Computed values

beta-MoB₂ [R3̄m, rhombohedral], (112̄0) facet, thickness t = 6.0 Å
functional: DFT-PBEsol
WF: 4.87 eV

hexagonal close-packed Ni, (0001) facet, thickness t = 10.0 Å
functional: DFT-PBEsol
electronic DOS in a window of about ±0.2 eV centered on the Fermi energy: 1.968 states/eV per atom
degree of spin polarisation around E_F: -83.58 %

InAl2P3 [Imm2], (010) surface, 12.0 Å film
functional: DFT-PBE
E_vac − E_VBM: 5.53 eV

PdPtGeSi [Pmn21]
functional: MACE-MPA-0 (machine-learned potential)
transverse sound velocity v_t of the polycrystalline aggregate: 2.183 km/s
θ_D^el: 291.0 K

ordered TiSi₀.₅Ge₀.₅ [C2/m, monoclinic], (010) facet, thickness t = 9.1 Å
functional: WC
WF: 4.12 eV

In₂Bi₂As₃Br₃, neutral bromine monovacancy (V_Br) (site 1 of 3) in a sheet, supercell of 20 atoms
functional: DFT (LDA)
calculated HOMO-LUMO gap: 0.000 eV

Sn₂PbSSe₂ [P3̄m1, trigonal]
functional: DFT-PBEsol
average volume per atom: 25.9 Å³/atom

HfSeS [P3m1, trigonal], aluminum-for-hafnium substitution (Al_Hf) (site 1 of 2), on 1 of 8 sublattice sites
functional: DFT-PBE
remark: doubtful
total spin magnetic moment of the cell: 0.000 μ_B
highest spin moment of any atom: 0.000 μ_B

Ga4AlAs3Sb2 [Cm]
functional: PET-OMAD-S+D3(BJ) (machine-learned potential)
enthalpy of formation: -0.18 eV per atom

TiSc₂SiO₇ [Cm, monoclinic]
functional: DFT-PBEsol
remark: doubtful
electron effective mass: 3.44 m_e

AuPd, (112̄0) slab, approximately 7 Å thick, {110} in cubic notation, with silver replacing the outermost palladium
functional: DFT-PBEsol
average distance from each atom to its closest neighbor: 2.783 Å
geometric thickness (center to center of the outermost atoms): 5.679 Å
substituent–host nearest-neighbor distance in the film: 2.779 Å

In₂CdS₄ [Ama2, orthorhombic]
functional: DFT-r2SCAN
average volume per atom: 26.2 Å³/atom
measured: In2CdS4 (Fd-3m): volume = 22.48 Å³/atom (diffraction)

ordered Sr₀.₅Ca₀.₅TiO₃, (100) slab, t ≈ 8 Å, outermost O atoms replaced with S
functional: DFT-PBE
E_vac − E_CBM: 5.64 eV

NiPS₄ [C2/m, monoclinic], ultrathin sheet, 2-layer slab
functional: rVV10
electronic DOS in a window of about ±0.2 eV centered on the Fermi energy: 0.387 states/eV per atom
highest spin moment of any atom: 0.608 μ_B

SnInCuO₄ [Imma, orthorhombic]
functional: rSCAN
remark: doubtful: it includes the strain energy of another functional's geometry
enthalpy of formation: -1.38 eV per atom

MoSeTe [Pm], sheet, 2 layers
functional: PBE+D3(BJ)
electronic DOS in a window of about ±0.2 eV centered on the Fermi energy: 0.275 states/eV per atom

AuGa2 [I4/mcm]
functional: DFT-PBE
electronic DOS in a window of about ±0.4 eV centered on the Fermi energy: 0.346 states/eV per atom

PdTe₂ [Pa3̄, cubic], neutral tellurium self-interstitial (Teᵢ), supercell of 24 atoms
functional: DFT-PBE
maximum host-atom displacement Δr_max: 1.405 Å

ordered GeS₀.₅Se₀.₅, ultrathin sheet
functional: DFT (LDA)
E_vac − E_VBM: 4.94 eV

ordered Cd₀.₅Zn₀.₅Te [Cm, monoclinic]
functional: DFT-PBEsol
average distance from Zn to its 4 nearest neighbors: 2.641 Å

Y2Sc2InN5 [C2/m]
functional: DFT-r2SCAN
remark: doubtful: it includes the strain energy of another functional's geometry
enthalpy of formation: -1.63 eV per atom

AlSc₂N₃ [Immm, orthorhombic], (001) facet, thickness t = 9.2 Å
functional: vdW-DF2
E_vac − E_CBM: 2.43 eV

chalcopyrite SnCdAs₂ [I4̄2d, tetragonal], (110) facet, thickness t = 6.5 Å
functional: DFT-r2SCAN
E_vac − E_VBM: 5.21 eV

AlGaO₃ [R3̄, rhombohedral], (0001) facet, thickness t = 8.8 Å
functional: DFT-PBEsol
specific surface energy: 1.12 J/m2